{"compound": "C₈H₉BrN₂O₃", "space_group": "#2", "method": "DFT-LDA", "remark": "doubtful: it includes the strain energy of another functional's geometry", "E_form [eV atom⁻¹]": -0.48}
{"compound": "FeCoAl₄O₈", "space_group": "#216", "system": "at the lattice parameters of CdCoAl₄O₈", "method": "revTPSS", "magnetization M [μB/atom]": 0.50}
{"compound": "Si₂CN₄", "space_group": "#41", "system": "under uniaxial strain of -1% in the [010] direction", "method": "HSE", "average electron effective mass [m₀]": 0.96}
{"compound": "MgHg2STe2", "space_group": "Cm", "method": "r²SCAN", "hole eff. mass (directional harmonic avg.) [m₀]": 0.147}
{"compound": "Ti₂MoRh", "space_group": "#225", "method": "GGA-PBEsol", "density of electronic states g(E) within roughly 0.4 eV on either side of the Fermi level [states/eV per atom]": 0.794}
{"compound": "POF", "space_group": "#4", "system": "under uniaxial strain of +2.4% in the [001] direction", "method": "SG4", "remark": "doubtful", "hole eff. mass (directional harmonic avg.) [m₀]": 1.302}
{"compound": "C15 uranium dialuminide", "system": "under uniaxial strain of +2.4% in the [001] direction", "method": "HSE", "remark": "doubtful", "strain energy per atom [meV atom⁻¹]": 5.730, "σ (uniaxial, tension positive) [GPa]": 3.966}
{"compound": "lithium rubidium molybdate", "space_group": "#159", "system": "(0001) in-plane biaxial strain of +1%, no out-of-plane cell relaxation", "method": "r²SCAN", "calculated electronic band gap [eV]": 4.92}
{"compound": "Ta₄IrCu₃", "space_group": "#47", "system": "ε = +2.25% along [010], all other strain components zero", "method": "r²SCAN", "density of electronic states g(E) within roughly 0.2 eV on either side of the Fermi level [states/eV per atom]": 0.746, "strain energy per atom [meV atom⁻¹]": 5.783, "σ (uniaxial, tension positive) [GPa]": 5.479}
{"compound": "Pb₂HgS₂Te", "space_group": "#119", "method": "PBEsol0", "calculated lowest direct bandgap [eV]": 1.939}
{"compound": "TlGaF₆", "space_group": "#148", "system": "(0001) plane strained biaxially by -1.5%", "method": "HSE", "calculated electronic band gap [eV]": 4.98}
{"compound": "1T-hafnium(IV) selenide", "space_group": "#164", "system": "under uniaxial strain of +1.5% in the [1-100] direction", "method": "B1WC", "calculated electronic band gap [eV]": 1.23, "observed": "unstrained HfSe2 (CdI2-type layered hexagonal, P-3m1): band gap = 1.22 eV (single crystal, 300 K, optical absorption)"}